Computed values

Q: What does DFT-PBEsol give for an Ag8As(100) slab (I4/mmm) (13.0 Å thick film)?
A: The DOS near E_F (about ±0.2 eV) is 0.354 states/eV per atom.

Q: What does DFT-PBEsol give for CsSrSb (P4/nmm) (remark: doubtful)?
A: The orientationally averaged effective hole mass (harmonic average) is 0.951 m_e.

Q: What does DFT-PBEsol give for a lanthanum vanadate(001) slab (I41/a) (11.9 Å thick film)?
A: The IP is 6.8 eV.

Q: What does OFR2 give for the neutral O interstitial in Ti5Al2C2N (R-3m) (calculated in a cell of 40 atoms)?
A: The DOS near E_F (about ±0.4 eV) is 0.377 states/eV per atom.

Q: What does SG4 give for the (110) surface of Hf3TiPd2 (P4mm) (9.1 Å film) (remark: doubtful: it includes the strain energy of another functional's geometry)?
A: The specific surface energy is 2.1 J/m².

Q: What does HSE12s give for a two-dimensional crystal of W2Mo3S4Se6 (Cm) (layer number N = 1)?
A: The calculated bandgap energy is 1.9 eV.

Q: What does SCAN+rVV10 give for a BiSb3Te6(100) slab (Imm2) (6.5 Å thick film)?
A: The calculated bandgap energy is 0.0 eV.
Measurements on bulk BiSb3Te6 (alloy, R-3m) find a band gap of 0.17 eV (FTIR absorption edge).

Task: estimate the DFT-HSE06 result for a Cu2HfS3(010) slab (P21/m) (3.6 Å thick film).
Answer: calculated bandgap energy 2.2 eV

Task: estimate the r2SCAN+D3(BJ) result for a P dopant on a S site (6-fold site) in Bi3TeS2 (P-3m1) (site fraction 1/12).
Answer: cell parameter a 4.174 Å, unit cell dimension c 23.48 Å, doped-site bond distance d_avg, averaged over the 6 nearest neighbours 2.915 Å and volumetric strain based on volume per atom -1.487 %

Q: What does PET-MAD-S 1.6 (machine-learned potential) give for the neutral La vacancy (next to 5 Ga and 2 Sn) in La4Ga3Sn (Pmm2) (relative to the pure elements, supercell of 32 atoms)?
A: The formation enthalpy is 2.7 eV.

Task: estimate the DFT (LDA) result for Zr2S3Se (Pmn21) (remark: doubtful: it includes the strain energy of another functional's geometry).
Answer: ΔE_f -1.6 eV atom⁻¹

Task: estimate the BEEF-vdW result for the (110) surface of Sc5RuPd4 (P4/mmm) (4.6 Å film) (remark: doubtful: it includes the strain energy of another functional's geometry).
Answer: specific surface energy 1.3 J/m²

Q: What does DFT-PBEsol give for an O dopant on a F site in AgCrTeF2 (P2/m) (site fraction 1/12)?
A: The DOS near E_F (about ±0.4 eV) is 0.298 states/eV per atom, the electron spin polarization in an energy window around E_F is 62.20 %, the cell spin magnetic moment is 19.32 μB and the maximum site-projected spin moment is 2.825 μB.

Task: estimate the DFT-PBEsol result for LiAg3Lu4Te8 (P-3m1).
Answer: ΔE_f -0.9 eV atom⁻¹

Q: What does PET-OMat-S (machine-learned potential) give for Ba2Mn2AlIn5 (I4/mmm) (remark: not the ground state)?
A: The polycrystalline shear modulus in the Voigt-Reuss-Hill approximation is 32.50 GPa, the Hill-averaged Young's modulus is 79.95 GPa, the highest Γ-point phonon frequency of the simulation cell is 357.3 cm-1, the enthalpy of mixing ΔH_mix from the Pm-3m end members BaMnAl3 and BaMnIn3 is 13.56 meV atom⁻¹, the isotropic Poisson ratio (VRH) is 0.230 and the v_L (polycrystal) is 3.858 km/s.

Q: What does DD-r2SCANH give for ZnAlSiN3 (P1)?
A: The calculated widest DOS gap near the Fermi level E_F is 5.570 eV and the calculated E_LUMO − E_HOMO is 5.570 eV.

Q: What does DFT-HSE06 give for Sb substituting for Si (next to 1 Ge and 3 Si) in Si2GeSn (P2/m) (1 in 16) (remark: doubtful)?
A: The ΔE_sub is 0.5 eV.

Task: estimate the DFT-HSE06 result for a neutral Cu-on-Zr antisite in HfZr2Cu (P4/mmm) (relative to the pure elements, supercell of 32 atoms) (remark: doubtful: it includes the strain energy of another functional's geometry).
Answer: formation enthalpy 0.9 eV

Q: What does optB86b-vdW give for YB2C2 (I4/mcm) (remark: doubtful: it includes the strain energy of another functional's geometry)?
A: The ΔE_f is -0.5 eV atom⁻¹.

Q: What does optB86b-vdW give for a BaMo3Se3(10-10) slab (P63/m) (7.7 Å thick film)?
A: The WF is 2.8 eV.

Q: What does DFT-PBEsol give for a BaUTe4(100) slab (C2/m) (18.4 Å thick film)?
A: The magnetization M is 0.4 Bohr magnetons per atom.

Task: estimate the DFT-HSE06 result for a CuAlSSe(010) slab (Cc) (11.5 Å thick film).
Answer: conduction band minimum below the vacuum level 3.4 eV

Task: estimate the DFT-r2SCAN result for a Si dopant on a Pt site in A15 Nb3Pt (site fraction 1/8).
Answer: cell parameter a 5.163 Å, doped-site bond distance d_avg, averaged over the 12 nearest neighbours 2.824 Å and volumetric strain based on volume per atom -0.480 %

Task: estimate the SG4 result for Bi2WO6 (C2/m) (remark: doubtful).
Answer: orientationally averaged effective hole mass (harmonic average) 1.978 m_e